DFT results

tetragonal Al₃P₂Sb [I-4m2, No. 119]
functional: PET-OMat-S+D3(BJ) (machine-learned potential)
orientation-averaged phonon thermal conductivity at 300 K: 24.96 W m-1 K-1
κ_L (⊥ c, 300 K): 29.67 W m-1 K-1
c-axis phonon thermal conductivity κ_ph at T = 300 K: 15.53 W m-1 K-1
average lattice thermal conductivity of the isotopically pure crystal at 300 K: 25.22 W m-1 K-1

cubic BeTe (beryllium telluride) [F-43m, No. 216]
functional: DFT-PBEsol
orientation-averaged phonon thermal conductivity at 300 K: 85.07 W m-1 K-1
average lattice thermal conductivity of the isotopically pure crystal at 300 K: 172.4 W m-1 K-1

wurtzite ZnTe [P63mc]
functional: PET-OMat-S (machine-learned potential)
orientation-averaged phonon thermal conductivity at 300 K: 12.67 W m-1 K-1
κ_L (⊥ c, 300 K): 12.52 W m-1 K-1
c-axis phonon thermal conductivity κ_ph at T = 300 K: 12.98 W m-1 K-1
average lattice thermal conductivity of the isotopically pure crystal at 300 K: 13.06 W m-1 K-1
experimental value: ZnTe (F-43m): thermal conductivity = 18 W/(m K) (300 K); ZnTe (cubic, F-43m): thermal conductivity = 0.18 W/(cm K) (300 K)

GaP (gallium monophosphide)
functional: PET-OMat-S (machine-learned potential)
orientation-averaged phonon thermal conductivity at 300 K: 94.46 W m-1 K-1
average lattice thermal conductivity of the isotopically pure crystal at 300 K: 103.7 W m-1 K-1
experimental value: thermal conductivity = 110 W/(m K) (zincblende, 298 K)

AlBP2 [R3m]
functional: PET-OMat-S (machine-learned potential)
orientation-averaged phonon thermal conductivity at 300 K: 59.44 W m-1 K-1
κ_L (⊥ c, 300 K): 56.41 W m-1 K-1
c-axis phonon thermal conductivity κ_ph at T = 300 K: 65.49 W m-1 K-1
average lattice thermal conductivity of the isotopically pure crystal at 300 K: 60.16 W m-1 K-1

3C-SiC [F-43m], +2% uniaxial strain along [110]
functional: PET-MAD-S 1.6 (machine-learned potential)
orientation-averaged phonon thermal conductivity at 300 K: 437.4 W m-1 K-1
average lattice thermal conductivity of the isotopically pure crystal at 300 K: 495.2 W m-1 K-1
experimental value: unstrained SiC (β, F-43m): thermal conductivity = 4.9 W/(cm K), or 490 W/(m K)

trigonal Ga₂BP₃ [P3m1, No. 156]
functional: PET-MAD-S 1.6 (machine-learned potential)
remark: doubtful
orientation-averaged phonon thermal conductivity at 300 K: 36.37 W m-1 K-1
κ_L (⊥ c, 300 K): 36.78 W m-1 K-1
c-axis phonon thermal conductivity κ_ph at T = 300 K: 35.56 W m-1 K-1
average lattice thermal conductivity of the isotopically pure crystal at 300 K: 38.61 W m-1 K-1

CdTe (cadmium(II) telluride)
functional: PET-OMat-S (machine-learned potential)
orientation-averaged phonon thermal conductivity at 300 K: 5.854 W m-1 K-1
average lattice thermal conductivity of the isotopically pure crystal at 300 K: 5.959 W m-1 K-1
experimental value: thermal conductivity = 6.28 W/(m K) (lattice part)